According to r²SCAN-L, NaI [Fm-3m] has a heat of formation of -1.4 eV per atom. As measured, NaI (Fm-3m) has a formation enthalpy of -287.9 kJ/mol (298 K, thermochemical table).
At the r²SCAN+rVV10 level, monoclinic ZrO2 [P21/c] shows a c33 of 220 GPa, a c44 of 92.2 GPa and a c66 of 135 GPa.
At the DFT-r2SCAN level, cubic CsSnCl₃ shows a cohesive energy (Ec) of 3.20 eV per atom.
At the optB86b-vdW level, BaMn2Sb2 [I4/mmm] shows a unit cell dimension a of 4.331 angstrom and a c of 13.971 angstrom. In the lab, it shows a = 4.397, c = 14.33 Å (tetragonal ThCr2Si2-type, single crystal, 300 K, single-crystal XRD).
According to B3LYP, Er₂CdS₄ [Fd3̄m, no. 227] (remark: 4f levels left out) has a theoretical direct band gap of 2.47 eV. As measured, Er2CdS4 (Fd-3m) has an optical gap of 1.8 eV (spinel, approximate, optical absorption).
According to rev-vdW-DF2, rhombohedral perovskite CsGeCl₃ has a cell volume per atom of 31 Å³/atom.
According to DFT-r2SCAN, Ni2TiSn [Fm-3m] has a cohesive energy (Ec) of 4.71 eV per atom.
According to revPBE+D3, rock-salt EuSe has a νTO(Γ) of 151 cm⁻¹. Experimentally, it has a zone-centre TO phonon of 127 cm⁻¹ (face centered cubic).
According to HSE06+D3, EuCd₂P₂ [P3̄m1, no. 164] has a cell volume per atom of 22 Å³/atom.
According to r²SCAN0, pyrochlore Nd₂Zr₂O₇ (remark: the highest of several) has a long-wavelength LO phonon frequency ωLO of 692 cm⁻¹.
According to DFT-PBE, phenacite-type Li₂WO₄ has a unit cell dimension a of 14.554 angstrom and a c of 9.698 angstrom. In the lab, Li2WO4 (R-3) shows a = 14.376, c = 9.616 Å (powder X-ray diffraction).
At the DFT-PBEsol level, C15 YRh₂ shows a heat of formation of -0.7 eV per atom. In the lab, it shows a formation enthalpy of -196.2 kJ/mol (powder, direct synthesis calorimetry at 1473 K).
According to BEEF-vdW, with its ensemble's spread, RuGa₂ [Fddd, no. 70] has a heat of formation of -0.4 eV per atom. Experiment gives it a formation enthalpy of -123 kJ/mol (powder, high-temperature direct synthesis calorimetry).
At the r²SCAN, Reuss's bound, as under hydrostatic pressure level, alpha-quartz-type GaAsO₄ [P3₁21, no. 152] shows a bulk modulus B of 35 GPa.
According to RPBE, cubic GeTe has a unit cell dimension a of 6.073 angstrom. When it is measured, a = 6 Å (cubic rock-salt).
At the DFT-r2SCAN level, barite (BaSO₄) (structure relaxed with r2SCAN+D4) (remark: of the electrons alone, at long wavelengths) shows an optical index n of 1.66 and a birefringence δ of 0.0150. When BaSO4 (Pnma) is measured, the refractive index is 1.637 (barite, at 589 nm, mean index) and the size of the birefringence is 0.012 (barite, at 589 nm, approximate value).